Simulation summary

Ga$_{2}$Al$_{4}$Sb$_{3}$As$_{3}$ [P3m1]
functional: optPBE-vdW
volume per atom: 27.0 Å^3/atom

SiO$_{2}$ [P2$_{1}$/c], -2.25% (100) biaxial strain, out-of-plane dimension fixed
functional: PBEsol
calculated band gap E$_{g}$: 5.69 eV
lab value: unstrained SiO2 (phase not stated): band gap = 9.0 eV (indirect)

C$_{18}$H$_{10}$Cl$_{2}$O$_{2}$S$_{2}$ [P-1], -3.6% strain applied along the [100] axis
functional: optB88-vdW
remark: doubtful
electron effective mass: 8.37 m0

MgMn$_{2}$Al$_{5}$ [I4/mmm]
functional: LDA
remark: doubtful: it includes the strain energy of another functional's geometry
enthalpy of formation: -0.06 eV per atom

ScHfNi$_{4}$Si$_{2}$ [Amm2]
functional: SevenNet-0 (machine-learned potential)
remark: without LO-TO splitting
highest optical phonon frequency at Γ: 364 cm-1

Ta$_{2}$NbGe$_{2}$ [P4/mbm]
functional: MACE-MPA-0 (machine-learned potential)
elastic tensor component C$_{44}$: 129.1 GPa
Poisson's ratio (Hill): 0.267
speed of sound (longitudinal, polycrystalline): 5.003 km/s
transverse sound velocity v$_{t}$ of the polycrystalline aggregate: 2.822 km/s
Debye temperature (elastic): 368.2 K

Y$_{4}$P$_{3}$Bi [Pm-3m], pressure: 0.5 GPa
functional: r²SCAN
volume per atom: 25.0 Å^3/atom

hcp Li [P63/mmc]
functional: WC
calculated band gap E$_{g}$: 0.00 eV
lab value: Li (phase not stated): band gap = 0 eV (a metal, no gap)

Ni2CoCuIn2 [P3m1], on the lattice of Ni2AgCuIn2
functional: vdW-DF2
net spin moment: 0.14 Bohr magnetons per atom

U$_{2}$Ni$_{3}$Al [P6$_{3}$/mmc]
functional: PBEsol+SOC
remark: doubtful
mean density of states in a window of roughly ±0.4 eV centred on E$_{F}$: 1.879 states/eV per atom
highest spin magnetic moment among all atomic sites: 0.558 μB
maximum magnitude of the site-projected orbital moment: 0.431 μB

ordered ZnSn$_{0.5}$Ge$_{0.5}$N$_{2}$ [Pmn2$_{1}$]
functional: PET-MAD-S 1.6 (machine-learned potential)
remark: without LO-TO splitting
highest optical phonon frequency at Γ: 723 cm-1

Ba2CdSb2 [Cmc21]
functional: HSE06
enthalpy of formation: -1.04 eV per atom

GaB$_{4}$AsSb$_{4}$ [R3m]
functional: PET-OMAD-S (machine-learned potential)
enthalpy of formation: 0.25 eV per atom

MoCoPt$_{6}$ [P4/mmm]
functional: HSE06
remark: not the ground state; doubtful: it includes the strain energy of another functional's geometry
enthalpy of formation: -0.31 eV per atom

Sn₂SiPTe₂ [P4̄m2, No. 115]
functional: HSE06
mean density of states in a window of roughly ±0.2 eV centred on E$_{F}$: 0.447 states/eV per atom

TiS2 [P63/mmc]
functional: r2SCAN+D3(BJ)
volume per atom: 19.2 Å^3/atom
lab value: TiS2 (C2/m): volume = 39.12 Å³/atom (diffraction)

BaZn$_{2}$Bi$_{2}$ [P-3m1]
functional: PBEsol
mean density of states in a window of roughly ±0.2 eV centred on E$_{F}$: 0.088 states/eV per atom

Al2GeSe [I-42d], -2.4% biaxial strain in the (001) plane, other dimensions held
functional: optB88-vdW
harmonic mean of the directional hole effective masses: 0.507 m0
strain energy: 11.12 meV atom⁻¹
mean biaxial stress (tension positive): -3.164 GPa

ordered AlZrTe$_{0.5}$Se$_{0.5}$ [P4mm], +2% (110) biaxial strain
functional: HSE06
mean density of states in a window of roughly ±0.2 eV centred on E$_{F}$: 0.500 states/eV per atom

ZrTe$_{2}$ [R-3m]
functional: rev-vdW-DF2
volume per atom: 31.1 Å^3/atom

H$_{8}$TiN$_{2}$F$_{6}$ [P-3m1], pressure: 2 GPa
functional: r²SCAN
calculated band gap E$_{g}$: 5.61 eV

NbHfB$_{2}$ [Amm2]
functional: r²SCAN
ρ: 10.05 g/cm^3
average nearest-neighbor distance: 2.158 Å
lattice parameter a: 3.169 Å
cell parameter along the b axis: 3.383 Å
cell length c: 9.029 Å
Hf-site bond length averaged over the 7 nearest neighbours: 2.513 Å

La$_{2}$Ir$_{3}$CuIn$_{4}$ [P-4m2]
functional: optPBE-vdW
enthalpy of formation: -0.37 eV per atom

WS$_{2}$ [P-6m2], pressure: 1 GPa
functional: rev-vdW-DF2
calculated band gap E$_{g}$: 0.96 eV
lab value: WS2 (P-6m2): optical gap = 2.02 eV (film, 1 layer, photoluminescence band centre)